Simulation summary

Compound  Space group  Functional  ΔEf [eV/atom]  measured
Nb1 Sn2  Fddd, orthorhombic  r2SCAN  -0.11  -
cubic perovskite strontium manganese trioxide  -  r2SCAN  -2.59  -
C4 Ta3 V1  Pm-3m, cubic  r2SCAN  -0.65  -
Ir3 Rh5  P4/mmm, tetragonal  r2SCAN  -0.02  -
brenkite (Ca2(CO3)F2)  -  r2SCAN+rVV10  -3.15  -
As4 Cd1 Ga4 S1  R3m, rhombohedral  r2SCAN+rVV10  -0.50  -
In1 N2 Ti3  P6_3/mmc, hexagonal  r2SCAN  -1.45  -
BaSrPb6  Fm-3m  r2SCAN  -0.45  -
N1 Si3 Ta5  P6_3/mcm, hexagonal  r2SCAN  -0.74  -
Pd1 Sc1 Sn1  P-62c, hexagonal  r2SCAN  -0.88  -
MgHgSe2  Pmn21  r2SCAN  -0.85  -
C54-titanium disilicide  -  r2SCAN  -0.52  formation enthalpy -42.9 kcal/mol (298 K)
zinc orthosilicate-II  -  r2SCAN  -2.25  Zn2SiO4 (R-3): formation enthalpy -1636.7 kJ/mol, or -2.4233 eV/atom (298 K)
Ga1 Mn6 N2 Ni1  Fm-3m, cubic  r2SCAN  -0.39  -
Ga1 Ge1 Se1  R-3m, rhombohedral  r2SCAN+rVV10  -0.44  -
AuIn3O6  P-1  r2SCAN  -1.40  -
Co3 Fe2  I4/mmm, tetragonal  r2SCAN  -0.18  -
B2 RhGa  Pm-3m, cubic  r2SCAN  -0.73  formation enthalpy -146.4 kJ/mol (powder, high-temperature direct synthesis calorimetry)
Co5 Rh4  I4/mmm, tetragonal  r2SCAN  0.02  -
lithium fluorosulfate (LiSO3F)  C2/m, monoclinic  r2SCAN+rVV10  -1.96  -
Sn3Ge  P-4m2  r2SCAN  0.04  -
Fe3 Ga3 Rh2  R3m, rhombohedral  r2SCAN  -0.30  -
LaBN2  P-1  r2SCAN+rVV10  -1.62  -
YTaN2  Pnma  r2SCAN  -1.63  -